DFT results

rSCAN predicts that tetragonal Ba3GeS4 (P4/mmm) has an absorption edge at α = 10 μm⁻¹ of 1.846 eV, a reflectance (589 nm) of 31.47 %, a refractive index at 589 nm of 3.413, an absorption index k at 589 nm of 0.668, a refractive index at 193 nm of 2.063 and an absorption index k at 193 nm of 1.152.

HSE06 hybrid DFT predicts that trigonal HgZn5S5Se (P3m1) has an absorption edge at α = 10 μm⁻¹ of 4.048 eV, a reflectance (589 nm) of 18.07 %, a refractive index at 589 nm of 2.478, an absorption index k at 589 nm of 0.015, a refractive index at 193 nm of 2.784 and an absorption index k at 193 nm of 1.318.

r2SCAN meta-GGA gives rhombohedral CaPbC2O6 (R-3) an absorption edge at α = 10 μm⁻¹ of 4.813 eV, a reflectance (589 nm) of 9.092 %, a refractive index at 589 nm of 1.863, an absorption index k at 589 nm of 0.000, a refractive index at 193 nm of 2.223 and an absorption index k at 193 nm of 0.832.

HLE17 predicts that tetragonal ordered YSc0.5Al0.5N2 (I-4m2) has an absorption edge at α = 10 μm⁻¹ of 1.994 eV, a reflectance (589 nm) of 27.96 %, a refractive index at 589 nm of 3.146, an absorption index k at 589 nm of 0.527, a refractive index at 193 nm of 2.138 and an absorption index k at 193 nm of 1.461.

In experiments on Xe (solid, Fm-3m) at ambient pressure, the refractive index is 1.49 (40 K). HSE06+D3 gives cubic xenon (Xe) (Im-3m) (under 0.5 GPa) an absorption edge at α = 10 μm⁻¹ of 8.105 eV, a reflectance (589 nm) of 4.276 %, a refractive index at 589 nm of 1.521, an absorption index k at 589 nm of 0.000, a refractive index at 193 nm of 1.714 and an absorption index k at 193 nm of 0.000.

DFT (PBEsol) predicts that monoclinic silver metavanadate (AgVO3) (C2/m) (in the AgTaO3 lattice) has an absorption edge at α = 10 μm⁻¹ of 2.237 eV, a refractive index at 589 nm of 3.214, an absorption index k at 589 nm of 0.262 and a refractive index at 193 nm of 1.722.

DFT (PBEsol) predicts that La3Cu3Sb4 (I-43d) (-1.5% biaxial strain in the (110) plane) has an absorption edge at α = 10 μm⁻¹ of 1.105 eV, a reflectance (589 nm) of 54.34 %, a refractive index at 589 nm of 4.508, an absorption index k at 589 nm of 3.026, a refractive index at 193 nm of 1.235 and an absorption index k at 193 nm of 2.213.

Measurements on BiOBr (layered BiOBr, P4/nmm) find a refractive index of 2.2 (nanostructure, at 1550 nm, in the basal plane, spectral ellipsometry). evGW0@r²SCAN gives tetragonal bismuth oxybromide ((001) biaxial strain, ε_∥ = -4.5%, ε_⊥ = 0) an absorption edge at α = 10 μm⁻¹ of 5.256 eV, a reflectance (589 nm) of 17.59 %, a refractive index at 589 nm of 2.445, an absorption index k at 589 nm of 0.000, a refractive index at 193 nm of 3.475 and an absorption index k at 193 nm of 1.521.

mBJ gives cubic germanium tetrafluoride (GeF4) (I-43m) (under 1 GPa) an absorption edge at α = 10 μm⁻¹ of 10.07 eV, a reflectance (589 nm) of 1.383 %, a refractive index at 589 nm of 1.267, an absorption index k at 589 nm of 0.000, a refractive index at 193 nm of 1.307 and an absorption index k at 193 nm of 0.000.

sX-LDA predicts that orthorhombic CaSnO2 (Pmmn) has an absorption edge at α = 10 μm⁻¹ of 1.046 eV, a reflectance (589 nm) of 7.612 %, a refractive index at 589 nm of 1.681, an absorption index k at 589 nm of 0.301, a refractive index at 193 nm of 1.973 and an absorption index k at 193 nm of 1.337.

HSE06 hybrid DFT predicts that orthorhombic AgH2OCl (Pmma) (-2% (001) biaxial strain) has an absorption edge at α = 10 μm⁻¹ of 5.236 eV, a reflectance (589 nm) of 8.083 %, a refractive index at 589 nm of 1.794, an absorption index k at 589 nm of 0.000, a refractive index at 193 nm of 1.949 and an absorption index k at 193 nm of 0.476.

MN15 gives beta-NaFeO2-type magnesium silicon nitride (under 2 GPa) an absorption edge at α = 10 μm⁻¹ of 8.411 eV, a reflectance (589 nm) of 9.076 %, a refractive index at 589 nm of 1.862, an absorption index k at 589 nm of 0.000, a refractive index at 193 nm of 2.097 and an absorption index k at 193 nm of 0.000.

r2SCAN meta-GGA predicts that tetragonal La2MoO6 (I-42m) (under 12 GPa) has an absorption edge at α = 10 μm⁻¹ of 4.513 eV, a reflectance (589 nm) of 13.99 %, a refractive index at 589 nm of 2.195, an absorption index k at 589 nm of 0.000, a refractive index at 193 nm of 2.801 and an absorption index k at 193 nm of 1.010.

sX-LDA gives tetragonal GeTiO3 (P4mm) (in the GeZrO3 lattice) an absorption edge at α = 10 μm⁻¹ of 3.925 eV, a reflectance (589 nm) of 16.35 %, a refractive index at 589 nm of 2.357, an absorption index k at 589 nm of 0.000, a refractive index at 193 nm of 2.568 and an absorption index k at 193 nm of 1.602.

GW (G₀W₀@r²SCAN) predicts that chalcopyrite magnesium silicon arsenide has an absorption edge at α = 10 μm⁻¹ of 2.954 eV, a reflectance (589 nm) of 28.20 %, a refractive index at 589 nm of 3.265, an absorption index k at 589 nm of 0.001, a refractive index at 193 nm of 1.777 and an absorption index k at 193 nm of 2.441.

Measurements on unstrained MoSi2 (C11b, I4/mmm) find a refractive index of 5.212 (single crystal, at 1239.8 nm, along c, ellipsometry). Hartree-Fock gives beta-molybdenum disilicide (under uniaxial strain of -0.5% in the [11-20] direction) an absorption edge at α = 10 μm⁻¹ of 6.423 eV, a reflectance (589 nm) of 28.88 %, a refractive index at 589 nm of 3.323, an absorption index k at 589 nm of 0.000, a refractive index at 193 nm of 4.862 and an absorption index k at 193 nm of 0.148.

DFT (PBEsol) gives tetragonal ordered Cd0.5Zn0.5Te (P-4m2) an absorption edge at α = 10 μm⁻¹ of 2.184 eV, a reflectance (589 nm) of 32.87 %, a refractive index at 589 nm of 3.643, an absorption index k at 589 nm of 0.390, a refractive index at 193 nm of 1.173 and an absorption index k at 193 nm of 2.296.

r2SCAN meta-GGA gives orthorhombic Sc4P2SbAsO16 (Immm) (uniaxial ε_[010] = +2.4%, ε_⊥ = 0) an absorption edge at α = 10 μm⁻¹ of 4.998 eV, a reflectance (589 nm) of 12.66 %, a refractive index at 589 nm of 2.105, an absorption index k at 589 nm of 0.004, a refractive index at 193 nm of 2.154 and an absorption index k at 193 nm of 0.890.

When BaF2 (CaF2 structure, Fm-3m) at ambient pressure is measured, the refractive index is 1.474 (at 589 nm). r2SCAN meta-GGA gives hexagonal barium fluoride (BaF2) (P6_3/mmc) (under 16 GPa) an absorption edge at α = 10 μm⁻¹ of 8.107 eV, a reflectance (589 nm) of 6.738 %, a refractive index at 589 nm of 1.701, an absorption index k at 589 nm of 0.000, a refractive index at 193 nm of 1.864 and an absorption index k at 193 nm of 0.000.

HSE06 hybrid DFT predicts that monoclinic ordered Li2HfSe2.5S0.5 (Pm) has an absorption edge at α = 10 μm⁻¹ of 2.919 eV, a reflectance (589 nm) of 25.44 %, a refractive index at 589 nm of 3.034, an absorption index k at 589 nm of 0.072, a refractive index at 193 nm of 2.410 and an absorption index k at 193 nm of 1.736.

DFT (PBEsol) predicts that Ba2ScBiSn2O9 (Cmmm) (on the lattice of Ba2ScBiPb2O9) has an absorption edge at α = 10 μm⁻¹ of 2.614 eV, a reflectance (589 nm) of 23.22 %, a refractive index at 589 nm of 2.860, an absorption index k at 589 nm of 0.010, a refractive index at 193 nm of 1.798 and an absorption index k at 193 nm of 1.006.

r2SCAN meta-GGA gives tetragonal ordered Cs0.25Rb0.25K0.5SrBi (I4mm) (+0.8% (001) biaxial strain) an absorption edge at α = 10 μm⁻¹ of 2.031 eV, a reflectance (589 nm) of 29.55 %, a refractive index at 589 nm of 3.283, an absorption index k at 589 nm of 0.544, a refractive index at 193 nm of 0.946 and an absorption index k at 193 nm of 1.184.

r2SCAN meta-GGA gives cubic barium hexafluorozirconate (BaZrF6) (Fm-3m) (-2.25% (110) biaxial strain) an absorption edge at α = 10 μm⁻¹ of 8.115 eV, a reflectance (589 nm) of 2.651 %, a refractive index at 589 nm of 1.389, an absorption index k at 589 nm of 0.000, a refractive index at 193 nm of 1.528 and an absorption index k at 193 nm of 0.000.

TASK predicts that trirutile zinc tantalate (+1.5% (100) biaxial strain) has an absorption edge at α = 10 μm⁻¹ of 4.520 eV, a reflectance (589 nm) of 13.80 %, a refractive index at 589 nm of 2.182, an absorption index k at 589 nm of 0.000, a refractive index at 193 nm of 2.148 and an absorption index k at 193 nm of 1.593.